Formula & Symmetry & Case & observed & Functional & Remark & Result \\
\hline
AgIn3As2S2 & P-4m2 & - & - & DD-RSH-CAM with spin-orbit coupling & - & theoretical energy gap 0.76 eV \\
NbSiO4 & I41/amd & start: r²SCAN & - & spin-polarised G0W0 from r2SCAN & - & energy separation from the CBM up to the lowest empty d state in one-shot GW on r2SCAN 0.00 eV \\
cubic spinel CdCr$_{2}$O$_{4}$ & - & (311) slab & - & r2SCAN+U & may be polar & γ$_{surf}$ 1.74 J/m2 \\
BaCdTl3 & I4mm & - & - & r2SCAN & - & G 11 GPa; Young's modulus 29 GPa \\
intermetallic PbSn$_{3}$ & No. 115 & (211) slab & - & r2SCAN & - & γ$_{surf}$ 0.60 J/m2 \\
hafnium zirconium phosphide (Hf$_{2}$ZrP) & No. 63 & - & - & r2SCAN & - & E$_{f}$ -0.89 eV per atom \\
Tl$_{8}$SeS$_{7}$O$_{24}$F$_{8}$ & No. 8 & - & - & HSE06 & - & magnetic moment per atom 0.00 Bohr magnetons per atom \\
La$_{3}$Al$_{5}$O$_{12}$ garnet & - & - & - & an estimate of Ce³⁺'s light (PBEsol ΔSCF and a learned potential's force constants, scaled to measurement) & - & predicted energy of the 5d–4f luminescence of Ce³⁺ 2.00 eV \\
Y3Pd4Ga7 & C2/m & (001) surface & - & r2SCAN+rVV10 & - & γ$_{surf}$ 1.38 J/m2 \\
vanadium gallium carbide (V$_{3}$GaC$_{2}$) & No. 194 & - & - & r2SCAN & - & particle elongation (Gibbs–Wulff construction) 1.26; equilibrium crystal shape (ECS) flatness 1; percentage area of the main crystallographic form in the equilibrium habit 44 %; weighted surface energy γ̄ (Wulff shape) 2.25 J/m2; formation energy E$_{f}$ of 5 nm NPs -0.404 eV per atom; ECS sphericity 0.92 \\
HgBe$_{15}$Te$_{8}$S$_{8}$ & No. 5 & - & - & r2SCANh & - & magnetic moment per atom 0.00 Bohr magnetons per atom \\
Li$_{2}$SnTeO$_{6}$ & No. 34 & - & band gap = 4.0 eV & HSE06+D3 & - & theoretical lowest direct bandgap 4.55 eV; bandgap calculated with spin–orbit coupling (SOC) 4.55 eV; crystallographic density D$_{x}$ 5.62 g/cc; E$_{hull}$ (compound itself excluded from the hull) -13 meV/atom \\
Hf$_{7}$SiO$_{16}$ & No. 1 & Mn incorporated on the Si sublattice (MnSi) & - & r2SCAN, against HSE06's band edges & - & defect donor level below the conduction band edge 5.34 eV; acceptor level above the VBM 2.63 eV; trap depth of the deepest defect level, relative to the nearest band edge 2.84 eV \\
Al$_{16}$As$_{15}$PS$_{48}$ & No. 8 & - & - & optB86b-vdW & - & crystallographic density D$_{x}$ 3.03 g/cc; E$_{hull}$ (compound itself excluded from the hull) 44 meV/atom \\
ordered Mg$_{0.5}$Hg$_{0.5}$Se & No. 115 & - & - & r2SCAN+rVV10 & - & B$_{0}$ 52 GPa \\
intermetallic Ag$_{8}$Au & No. 139 & - & - & r2SCAN+rVV10, with faces that a learned potential relaxed and DFT didn't & - & nanoparticle formation energy ΔE$_{f}$ at a size of 5 nm, using slab models relaxed only with a machine-learned interatomic potential 0.146 eV per atom \\
silver magnesium gallium telluride (AgMgGaTe$_{3}$) & No. 8 & - & - & the study of doping limits (r2SCAN+rVV10, against HSE06's band edges) & - & upper limit of the Fermi level under n-type doping, measured down from the CBM 0.33 eV; p-type Fermi level limit above E$_{v}$ 0.02 eV \\
barium zinc beryllium oxide (Ba$_{8}$Zn$_{15}$BeO$_{24}$) & No. 42 & - & - & r2SCANh & - & magnetic moment per atom 0.00 Bohr magnetons per atom \\
ilmenite KSbO$_{3}$ & - & - & - & r2SCAN & - & electron density-of-states effective mass 0.48 mₑ; DOS effective mass m$_{d}$* for holes 22.64 mₑ; closest approach in energy of the next band to the lowest conduction band in the vicinity of the CBM 2.77 eV; smallest principal value of the conduction-band effective mass tensor 0.40 mₑ; heaviest principal electron mass 0.76 mₑ; energy separation between the CBM and the opposite-spin conduction band edge 0.00 eV \\
thallium tantalum selenide (TlTaSe$_{3}$) & No. 62 & - & - & HSE06+D3 & - & theoretical lowest direct bandgap 0.42 eV; bandgap calculated with spin–orbit coupling (SOC) 0.41 eV; crystallographic density D$_{x}$ 8.50 g/cc; E$_{hull}$ (compound itself excluded from the hull) 9 meV/atom \\
potassium palladium arsenide (K$_{2}$PdAs$_{2}$) & No. 63 & (010) slab & - & r2SCAN+rVV10 & - & γ$_{surf}$ 0.34 J/m2 \\
chalcopyrite CdGeP$_{2}$ & - & - & band gap = 1.8 eV & HSE06 & - & theoretical lowest direct bandgap 1.67 eV; bandgap calculated with spin–orbit coupling (SOC) 1.67 eV \\
intermetallic LaPt$_{2}$Zn$_{4}$ & No. 136 & - & - & r2SCAN & - & crystallographic density D$_{x}$ 10.67 g/cc; E$_{hull}$ (compound itself excluded from the hull) -42 meV/atom; cohesive energy 3.77 eV per atom; electronic density of states at the Fermi level N(E$_{F}$) 0.40 per eV per atom \\
D019 Mn$_{3}$Ga & No. 194 & (0001) slab, sites: 1 & - & RPA, on RPBE's structures & - & ΔE_N* (RPA) -0.04 eV; ΔE_O* (RPA) -0.91 eV; RPA adsorption energy of N relative to that of O 0.87 eV \\